Calculated properties

Calculations on AgAl2Cu [#225] with GGA-PBE yield a cell volume per atom of 15.4 Å³/atom.

Calculations on zinc-blende GaAs [F-43m] (-3% biaxial strain in the (111) plane) with bond-order (force field) yield a cell volume per atom of 21.8 Å³/atom. Experimentally, unstrained GaAs (F-43m) has a volume of 22.59 Å³/atom (diffraction).

With GGA-PBEsol, we obtain for L12 zirconium trialuminide [#221] a cell volume per atom of 16.9 Å³/atom. Experiment gives ZrAl3 (I4/mmm) a volume of 17.34 Å³/atom (diffraction).

Calculations on cassiterite (stannic oxide) (at 3 GPa) with DFT-LDA yield a cell volume per atom of 11.7 Å³/atom. Experimentally, SnO2 (P42/mnm) at ambient pressure has a volume of 11.92 Å³/atom (diffraction).

Calculations on rock-salt TiN [Fm-3m] (at 3 GPa) with GGA-PBE yield a cell volume per atom of 9.5 Å³/atom. Experimentally, TiN (Fm-3m) at ambient pressure has a volume of 9.51 Å³/atom (diffraction).

With DFT-LDA, we obtain for WC-type hafnium monosulfide a cell volume per atom of 16.3 Å³/atom.

With MACE-MPA-0 (machine-learned potential), we obtain for AlBP2 [#160] ((11-20) in-plane biaxial strain of -1.5%) a cell volume per atom of 15.8 Å³/atom.

With AM05, we obtain for alpha-elemental tin (at 4 GPa) a cell volume per atom of 32.5 Å³/atom. Experimentally, Sn (Fd-3m) at ambient pressure has a volume of 34.19 Å³/atom (diffraction).

Calculations on rock-salt strontia [#225] ((001) in-plane biaxial strain of -3%) with GGA-PBEsol yield a cell volume per atom of 16.1 Å³/atom. In experiments on unstrained SrO (Fm-3m), the volume is 14.99 Å³/atom (diffraction).

Calculations on cadmium(II) telluride ((001) in-plane biaxial strain of +0.5%) with GGA-PBEsol yield a cell volume per atom of 34.3 Å³/atom. Measurements on unstrained CdTe (F-43m) find a volume of 34.01 Å³/atom (diffraction).

Calculations on Au2Na [#227] with r²SCAN yield a cell volume per atom of 20.2 Å³/atom. In experiments on it, the volume is 20.16 Å³/atom (diffraction).

Calculations on epsilon-hafnium(II) hydride with GGA-PBEsol yield a cell volume per atom of 8.5 Å³/atom. Experiment gives HfH2 (I4/mmm) a volume of 8.79 Å³/atom (diffraction).

With DFT-LDA, we obtain for BGaP2 [#156] a cell volume per atom of 15.5 Å³/atom.

Calculations on BaCu2Se2 [#139] with GGA-PBEsol yield a cell volume per atom of 20.6 Å³/atom. Experimentally, it has a volume of 21.52 Å³/atom (diffraction).

With Stillinger-Weber (force field), we obtain for 2H-zinc(II) selenide a cell volume per atom of 22.8 Å³/atom. When ZnSe (P63mc) is measured, the volume is 22.39 Å³/atom (diffraction).

Calculations on SiSn [P-6m2] with PBE+D3(BJ) yield a cell volume per atom of 27.3 Å³/atom.